First-principles data

mBJ predicts that LiMnAsO4 in I-4 has a largest spin moment on one atom of 4.610 μB. GGA-PBE predicts that InCu3O2 in R-3m has a density of states within about 0.2 eV of the Fermi level of 0.043 states/eV per atom. PET-OMat-S (machine-learned potential) predicts that Zr4Al2CN in P312 has a bulk modulus of 124 GPa. HSE06@PBE gives W2MoO9 in P-3m1 (uniaxial [0001] strain of +3%, laterally clamped) a theoretical band gap of 1.9 eV. PBE+U predicts that KFeSi3O8 in P-1 has a largest spin moment on one atom of 4.280 μB. GGA-PBE gives FePt2 in I4/mmm a net moment of 1.2 μB per atom. GGA-PBEsol predicts that Sr2ZrSnO6 in P4/m ((001) plane strained biaxially by -1%) has a strain normal to the (001) plane of 0.607 %. GGA-PBE gives Sc4YN5 in I4/mmm an energy of formation of -1.8 eV per atom. PET-OMat-S (machine-learned potential) gives W3Mo4 in R-3m an elastic constant C11 of 342.1 GPa, an elastic constant C12 of 191.6 GPa, an elastic constant C13 of 196.9 GPa, an elastic constant C33 of 485.7 GPa and an elastic constant C44 of 16.22 GPa. PBEsol+D3 predicts that a 2D slab of Sb2OS2 (antimony oxysulfide) (uniaxial strain of +4.8% in the sheet plane, transverse to the shortest primitive vector, no Poisson relaxation) has a theoretical band gap of 1.9 eV. MACE-MPA-0 (machine-learned potential) predicts that CeC3O6H3 in R3m ((0001) plane strained biaxially by +2%) has a volume of 11 Å³ per atom. When unstrained CeC3O6H3 (R3m) is measured, the volume is 10.49 Å³/atom (296 K, diffraction). PW91 predicts that WO3 in P4/nmm (+0.75% uniaxial strain along [001]) has a theoretical smallest direct gap of 0.450 eV. Experimentally, unstrained WO3 (P21/c) has a smallest direct gap of 3.5 eV (direct optical gap, photoelectrochemical). PBE+D3(BJ) gives zinc blende ZnS a shear modulus (Hill average) of 33.02 GPa, a Young's modulus (Hill average) of 86.56 GPa, an elastic constant C11 of 102.5 GPa, an elastic constant C12 of 63.07 GPa and an elastic constant C44 of 46.64 GPa. Measurements on it find a shear modulus of 33 GPa (cubic, 293 K, polycrystal average from single-crystal data), a Young's modulus of 75 GPa (zincblende), a C11 of 98.1 GPa (zinc blende), a C12 of 65.1 GPa (cubic, single crystal, 193 K) and a C44 of 46.2 GPa (cubic ZnS structure). GFN1-xTB (tight binding) predicts that InGaN2 in P3m1 (+1.5% uniaxial strain along [1-100]) has a volume of 15 Å³ per atom. GGA-PBE predicts that PbSnNSb in P3m1 has a volume of 24 Å³ per atom. MACE-MPA-0 (machine-learned potential) predicts that CoPtCu2 in P4mm has a shear modulus (Hill average) of 72.27 GPa, a Young's modulus (Hill average) of 189.1 GPa, an elastic constant C11 of 282.3 GPa, an elastic constant C12 of 78.48 GPa, an elastic constant C13 of 138.8 GPa and an elastic constant C33 of 203.0 GPa. GGA-PBEsol gives NbCr3C4 in Pmmm a density of states within about 0.2 eV of the Fermi level of 0.841 states/eV per atom, a spin polarisation near the Fermi level of 45.05 % and a largest spin moment on one atom of 1.559 μB. HSE gives ordered Sc0.8Ga0.2N in C2/m a theoretical band gap of 1.5 eV. MEAM (force field) predicts that Fe2Co3Ni2 in I4mm (uniaxial [110] strain of +3.6%, laterally clamped) has an energy relative to the unstrained cell of 10.86 meV/atom and a uniaxial stress, positive in tension of 8.337 GPa. r²SCAN gives ordered AlAs0.25Sb0.75 in R3m (remark: without LO-TO splitting) a top optical phonon of 359 cm⁻¹. GFN1-xTB (tight binding) gives Ti8C5 in R-3m ((0001) plane strained biaxially by +0.5%) a volume of 12 Å³ per atom. GFN1-xTB (tight binding) predicts that AlGaAs2 in Cm has a volume of 23 Å³ per atom. PBE+D3 predicts that rutile-type zinc(II) fluoride (-1.5% axial strain in the [001] direction) has a mean electron mass of 0.43 electron masses. GGA-PBEsol gives SrTi3O6 in R32 a volume of 11 Å³ per atom. GGA-PBE predicts that ordered EuS0.5Te0.5 in P4/mmm (+2% axial strain in the [001] direction) has a lattice constant a of 4.392 Å, a lattice constant c of 6.356 Å, a density of 6.279 g/cm³, a mean distance to the nearest neighbour of 3.105 Å, a shortest distance from Te to its first shell of neighbours of 3.105 Å and a longest distance from Te to its first shell of neighbours of 3.178 Å. DFT-LDA predicts that SiO2 (silicon(IV) oxide) in P6422 has a volume of 13 Å³ per atom. In the lab, it shows a volume of 13.23 Å³/atom (diffraction). GGA-PBEsol predicts that FeCr2O4 (ferrous chromite) in Fd-3m (uniaxial [110] strain of +2%, laterally clamped) has a largest spin moment on one atom of 3.048 μB, an energy relative to the unstrained cell of 3.742 meV/atom and a uniaxial stress, positive in tension of 5.764 GPa. GGA-PBEsol gives RbGeBrI2 in Cm (+2.4% axial strain in the [001] direction) a mean electron mass of 0.24 electron masses. GGA-PBEsol gives PbB2GeO6 in R-3 a lattice constant a of 4.805 Å, a lattice constant c of 16.54 Å, a density of 5.987 g/cm³ and a mean distance to the nearest neighbour of 1.550 Å. PET-OMat-S (machine-learned potential) predicts that Ru2CoPdSi8 in P2/m has a shear modulus (Hill average) of 38.16 GPa, a Young's modulus (Hill average) of 105.7 GPa, a Poisson's ratio (Hill average) of 0.385, a longitudinal speed of sound in a polycrystal of 6.088 km/s, a transverse speed of sound in a polycrystal of 2.635 km/s and an elastic Debye temperature of 360.1 K. optB88-vdW gives Zn2NiO3 in P-3m1 a largest spin moment on one atom of 1.520 μB. DFT-LDA gives a 2D slab of WTe2 (tungsten(IV) telluride) an electron affinity of 3.7 eV.